compound; symmetry; functional; bulk resistivity at room temperature [uOhm cm]; expt.
rhombohedral In2 Ni3 Se2; R-3m; r2SCAN; 37.0; -
CoGa4Al; I4/mcm; r2SCAN; 90.0; -
L10 NiPt; -; PBEsol; 4.4; -
hexagonal Cd1 Ce1 Tl1; P63/mmc; PBEsol; 120.0; -
BaRhPdSn2; P4/nmm; PBEsol+SOC; 28.0; -
tetragonal Pd2 Si1 Sn1 Sr1; P4/nmm; r2SCAN; 33.0; -
monoclinic Te3 Zr1; P21/m; PBEsol+SOC; 40.0; resistivity 100 μΩ cm (single crystal, 300 K, four-probe)
tetragonal N3 Y1 Zr2; I4/mmm; r2SCAN; 23.0; -